{"compound": "Ce7BBr12", "space_group": "R-3", "method": "r2SCAN+U", "volume [Å³ per atom]": 34.4}
{"compound": "C3H5NS2", "space_group": "P-1", "method": "r2SCAN+rVV10", "volume [Å³ per atom]": 10.8, "measured": "volume = 11.34 Å³/atom (120 K, diffraction)"}